[HSE06] Rh₂ZrHfAs₂ in R3m, #160: mean electron effective mass = 0.95 m_e
[SevenNet-l3i5 (machine-learned potential)] B₄PAsSb₂ in I4̄2m, #121, (001) plane strained biaxially by +3%: volume = 15.7 Å³/atom
[LDA] alpha-NiS in P6₃/mmc, #194: volume = 12.5 Å³/atom; vs expt.: volume 13.71 Å³/atom (300 K, diffraction)
[r²SCAN] AuZr in P4/nmm, #129: elastic Debye temperature = 275.8 K
[r²SCAN] GaTlAg₂SSe₃ in P1, #1: lowest optical phonon at the zone centre (negative if imaginary) = 21.88 cm⁻¹
[GGA-PBEsol] RhIrW₂ in Cmmm, #65: density of states within about 0.2 eV of the Fermi level = 0.481 states/eV per atom, shear modulus (Hill average) = 190.1 GPa, Young's modulus (Hill average) = 481.4 GPa, Drude plasma energy (mean over directions) = 7.194 eV, resistivity times mean free path, ρλ (mean over directions) = 7.868 10⁻¹⁶ Ω m², Poisson's ratio (Hill average) = 0.267
[HSE06] In4Bi3Sb in P-43m: highest zone-centre vibration of the computed cell = 161.7 cm⁻¹, energy of mixing from InSb and InBi in the F-43m structure = 3.768 meV/atom
[PET-OMat-S (machine-learned potential)] Cr₂TaSiC₄ in P3m1, #156, at 4.5 gigapascals: volume = 11.4 Å³/atom